Within DFT (PBEsol), Lu₃TaO₇ (space group #20) is found to have a cell parameter a of 7.419 angstrom, a length of lattice vector b of 10.30 angstrom, a cell length c of 7.296 angstrom, a density ρ of 9.739 g/cm^3, an average nearest-neighbor distance of 2.074 angstrom and an average distance from Lu to its 6 nearest neighbors of 2.273 angstrom.
Within r2SCAN+D3(BJ), Fe substituting for Mo in WMoS2Se2 (space group P-6m2) (11.1% Fe) is found to have a cell parameter a of 3.239 angstrom, a cell length c of 12.62 angstrom, an average bond length at the dopant site (6 nearest neighbors) of 2.321 angstrom and a volume change per atom of -0.197 %.
Within DFT (PBEsol), CaHgF₂I₂ (space group #166) is found to have a cell parameter a of 3.901 angstrom, a cell length c of 34.07 angstrom, a density ρ of 5.907 g/cm^3, an average nearest-neighbor distance of 2.661 angstrom and a minimum nearest-neighbour distance of 2.381 angstrom.
Within DFT (PBEsol), NiCo₃Si₈ (space group #65) is found to have a cell parameter a of 7.539 angstrom, a length of lattice vector b of 10.64 angstrom and a cell length c of 3.758 angstrom.
Germanium at a substitutional site (Ge_Si) (site 2 of 2) in elemental silicon-XII (1 in 32) was studied in DFT (PBE), where its cell parameter a equals 9.482 angstrom, its cell length c equals 5.670 angstrom, its average bond length at the dopant site (4 nearest neighbors) equals 2.453 angstrom and its volume change per atom equals 0.535 %.
CsLaZnTe₃ (space group #63) was studied in DFT (PBE), where its cell parameter a equals 4.600 angstrom, its length of lattice vector b equals 17.27 angstrom and its cell length c equals 12.24 angstrom. In experiments on it, a = 4.536, b = 16.62, c = 12.085 Å (153 K, diffraction, on the paper's own axes).
Within DFT (PBE), a thin film exposing the (110) face of YScInN₃ (about 10 Å thick) is found to have a cell parameter a of 4.731 angstrom, a length of lattice vector b of 14.18 angstrom, an average nearest-neighbor distance of 2.258 angstrom and a thickness t measured between outermost atomic centres of 7.198 angstrom.
ordered Ga₀.₂Al₀.₈P (space group #82) was studied in DFT (PBE), where its cell parameter a equals 8.706 angstrom, its cell length c equals 5.506 angstrom, its density ρ equals 2.647 g/cm^3, its average nearest-neighbor distance equals 2.383 angstrom and its minimum nearest-neighbour distance equals 2.382 angstrom.
KNaInAl (space group I-4m2) was studied in DFT (PBEsol), where its cell parameter a equals 5.245 angstrom, its cell length c equals 7.405 angstrom, its density ρ equals 3.324 g/cm^3, its average nearest-neighbor distance equals 3.210 angstrom, its average distance from Na to its 8 nearest neighbors equals 3.210 angstrom and its average distance from K to its 8 nearest neighbors equals 3.210 angstrom.
Zinc-site manganese (Mn_Zn) in ordered Mg₀.₅Zn₀.₅O (space group #160) (1 in 7) was studied in DFT (PBE), where its cell parameter a equals 3.275 angstrom, its cell length c equals 15.95 angstrom, its average bond length at the dopant site (4 nearest neighbors) equals 2.049 angstrom and its volume change per atom equals 0.556 %.
C40 niobium disilicide (space group #180) was studied in DFT (PBEsol), where its cell parameter a equals 4.771 angstrom, its cell length c equals 6.572 angstrom, its density ρ equals 5.731 g/cm^3, its average nearest-neighbor distance equals 2.573 angstrom and its minimum nearest-neighbour distance equals 2.558 angstrom. Measurements on it find a = 4.785, c = 6.576 Å (CrSi2 type (C40), X-ray diffraction) and a density of 5.72 g/cm³.
In2S3 (space group R-3) was studied in DFT-LDA, where its cell parameter a equals 6.470 angstrom, its cell length c equals 18.35 angstrom, its density ρ equals 4.881 g/cm^3, its average nearest-neighbor distance equals 2.559 angstrom and its minimum nearest-neighbour distance equals 2.550 angstrom. As measured, In2S3 (β, I41/amd) has a density of 4.61 g/cm³.
BSbO₄ (space group #141) was studied in r2SCAN meta-GGA, where its cell parameter a equals 6.235 angstrom, its cell length c equals 5.546 angstrom, its density ρ equals 6.056 g/cm^3, its average nearest-neighbor distance equals 1.574 angstrom and its minimum nearest-neighbour distance equals 1.478 angstrom.
Within rev-vdW-DF2, sulfur-site chlorine (Cl_S) in PtPdSe₃S (space group #4) (1 in 4) is found to have a cell parameter a of 5.768 angstrom, a length of lattice vector b of 7.447 angstrom, a cell length c of 5.879 angstrom, an average bond length at the dopant site (3 nearest neighbors) of 2.617 angstrom and a volume change per atom of -3.033 %.
Al substituting for Sn in HfSnS4 (space group Imma) (1 in 4) was studied in DFT (PBEsol), where its cell parameter a equals 7.148 angstrom, its length of lattice vector b equals 7.183 angstrom, its cell length c equals 10.37 angstrom, its average bond length at the dopant site (6 nearest neighbors) equals 2.450 angstrom and its volume change per atom equals -2.927 %.
Within DFT (PBEsol), silicon-site phosphorus (P_Si) in 3C-carborundum (1 in 16) is found to have a cell parameter a of 4.348 angstrom, an average bond length at the dopant site (4 nearest neighbors) of 1.818 angstrom and a volume change per atom of -0.793 %.
Within r2SCAN meta-GGA, tungsten-site scandium (Sc_W) (site 1 of 3) in WSiC₂ (space group #156) (8.33% Sc) is found to have a cell parameter a of 3.116 angstrom, a cell length c of 16.62 angstrom, an average bond length at the dopant site (4 nearest neighbors) of 2.153 angstrom and a volume change per atom of 0.990 %.
ordered Mg₀.₅Cd₀.₅Te (space group #156) was studied in DFT (PBEsol), where its cell parameter a equals 4.565 angstrom, its cell length c equals 7.449 angstrom, its density ρ equals 4.841 g/cm^3, its average nearest-neighbor distance equals 2.791 angstrom and its minimum nearest-neighbour distance equals 2.783 angstrom.
Within DFT (PBE), MgIn₃ (space group #221) is found to have a cell parameter a of 4.661 angstrom. Measurements on it find a = 4.6 Å (L1_2 (AuCu3 type)).
Within r2SCAN meta-GGA, ordered AlP₀.₇₅Sb₀.₂₅ (space group #1) is found to have a cell parameter a of 3.990 angstrom, a length of lattice vector b of 6.915 angstrom and a cell length c of 6.922 angstrom.
Within PBE+D3(BJ), MoSeTe (space group #51) is found to have a cell parameter a of 13.33 angstrom, a length of lattice vector b of 3.390 angstrom, a cell length c of 5.848 angstrom, a density ρ of 7.605 g/cm^3, an average nearest-neighbor distance of 2.589 angstrom and an average spacing between adjacent layers of 6.663 angstrom.
Within r2SCAN meta-GGA, cadmium-site gallium (Ga_Cd) (site 3 of 6) in Cd₆Se₅Te (space group #156) (1 in 18) is found to have a cell parameter a of 4.392 angstrom, a cell length c of 21.42 angstrom, an average bond length at the dopant site (4 nearest neighbors) of 2.555 angstrom and a volume change per atom of -0.187 %.
Sulfur-site nitrogen (N_S) in BiSbSTe₂ (space group #160) (1 in 7) was studied in PBE+D3(BJ), where its cell parameter a equals 4.155 angstrom, its cell length c equals 29.17 angstrom, its average bond length at the dopant site (6 nearest neighbors) equals 2.777 angstrom and its volume change per atom equals -1.699 %.
Germanium-site titanium (Ti_Ge) in rutile germanium oxide (1 in 8) was studied in DFT (PBEsol), where its cell parameter a equals 4.450 angstrom, its cell length c equals 2.896 angstrom, its average bond length at the dopant site (6 nearest neighbors) equals 1.938 angstrom and its volume change per atom equals 1.433 %.
Within DFT (PBEsol), a (010) film of NbMn (about 11 Å thick ({110} on the underlying cubic axes)) is found to have a cell parameter a of 3.105 angstrom, a length of lattice vector b of 4.067 angstrom, an average nearest-neighbor distance of 2.535 angstrom and a thickness t measured between outermost atomic centres of 9.137 angstrom.
Ta substituting for Nb in WC-type NbN (space group P-6m2) (25% Ta) was studied in r2SCAN meta-GGA, where its cell parameter a equals 2.950 angstrom, its cell length c equals 2.880 angstrom, its average bond length at the dopant site (6 nearest neighbors) equals 2.223 angstrom and its volume change per atom equals -0.096 %.
Ta₄Nb₂N₃ (space group #8) was studied in DFT (PBEsol), where its cell parameter a equals 5.270 angstrom, its length of lattice vector b equals 9.104 angstrom, its cell length c equals 4.929 angstrom, its density ρ equals 13.36 g/cm^3, its average nearest-neighbor distance equals 2.139 angstrom and its β angle of the conventional unit cell equals 90.01 °.
Cobalt-site gold (Au_Co) in NbCo₂ (space group #227) (1 in 16) was studied in DFT (PBEsol), where its cell parameter a equals 6.699 angstrom, its average bond length at the dopant site (6 nearest neighbors) equals 2.466 angstrom and its volume change per atom equals 2.815 %.
Within r2SCAN meta-GGA, tantalum-site tungsten (W_Ta) in alumotantite (aluminium tantalate) (1 in 8) is found to have a cell parameter a of 4.469 angstrom, a length of lattice vector b of 11.30 angstrom, a cell length c of 4.750 angstrom, an average bond length at the dopant site (6 nearest neighbors) of 1.986 angstrom and a volume change per atom of -0.160 %.
ilmenite-type ZnTiO3 (space group R-3) was studied in DFT (PBE), where its cell parameter a equals 5.123 angstrom, its cell length c equals 14.05 angstrom, its density ρ equals 5.030 g/cm^3, its average nearest-neighbor distance equals 1.917 angstrom and its average distance from Zn to its 6 nearest neighbors equals 2.151 angstrom. In experiments on ZnTiO3 (R-3), a = 5.08, c = 13.933 Å (ilmenite) and the density is 5.16 g/cm³.
Within r2SCAN meta-GGA, tin-site indium (In_Sn) in TiSn₃S₈ (space group #166) (1 in 6) is found to have a cell parameter a of 7.429 angstrom, a cell length c of 17.42 angstrom, an average bond length at the dopant site (6 nearest neighbors) of 2.627 angstrom and a volume change per atom of 0.337 %.
ilmenite-type potassium metaantimonate was studied in DFT (PBE), where its cell parameter a equals 5.482 angstrom, its cell length c equals 18.58 angstrom, its density ρ equals 4.302 g/cm^3, its average nearest-neighbor distance equals 2.146 angstrom and its average distance from Sb to its 6 nearest neighbors equals 2.039 angstrom. Measurements on it find a = 5.361, c = 18.211 Å (diffraction).